r2SCAN+rVV10 run on K4AgBr5 in I4 finished: computed E_gap = 3.3 eV
HSE06 run on Cs3Ca2PaS6 in No. 12 finished: computed E_gap = 3.5 eV
HSE06 run on Eu(SH)Br in P63mc finished: computed E_gap = 2.8 eV
HSE06 run on CsRbAgBi in No. 11 finished: computed E_gap = 1.4 eV
HSE06 run on HgAsP in No. 2 finished: computed E_gap = 0.0 eV
HSE06 run on Tl2PbS3 in No. 71 finished: computed E_gap = 0.0 eV
HSE06 run on CuCmS2 in No. 14 finished: computed E_gap = 2.2 eV
HSE06 run on CaNiSc4O8 in R3m finished: computed E_gap = 5.3 eV
HSE06 run on YSc2NpO8 in No. 65 finished: computed E_gap = 2.6 eV
r2SCAN+U run on Ra2MnB6O12 in R-3 finished: computed E_gap = 3.9 eV
HSE06 run on Ca2RhVO6 in No. 14 finished: computed E_gap = 1.7 eV
HSE06 run on NiMnS4 in No. 74 finished: computed E_gap = 0.2 eV
HSE06 run on NaLi2BiBr6 in No. 146 finished: computed E_gap = 4.2 eV
HSE06 run on CdPtF6 in R-3 finished: computed E_gap = 4.5 eV
HSE06 run on NbTeSeI2 in No. 12 finished: computed E_gap = 1.2 eV
r²SCAN run on La2Cu3Ga4Ge in No. 115 finished: computed E_gap = 0.0 eV
r²SCAN run on Au6ZnAl in No. 139 finished: computed E_gap = 0.0 eV
HSE06 run on KCd(CO3)F in No. 188 finished: computed E_gap = 4.9 eV; vs measured: KCd(CO3)F (P-6m2): optical gap = 5.11 eV (powder, diffuse reflectance)
r2SCAN+rVV10 run on K3SbSe4 in No. 161 finished: computed E_gap = 1.8 eV
HSE06 run on Li2FeV(PO4)2F2 in P-1 finished: computed E_gap = 2.8 eV
HSE06 run on Bi2AuSe2 in No. 11 finished: computed E_gap = 0.0 eV
HSE06 run on K2Ag2TeSe4 in C2/m finished: computed E_gap = 0.2 eV
r2SCAN+rVV10 run on C5H11NO2 in No. 62 finished: computed E_gap = 5.4 eV
HSE06 run on (NH4)2Zn2P6O18·8H2O in P-1 finished: computed E_gap = 7.0 eV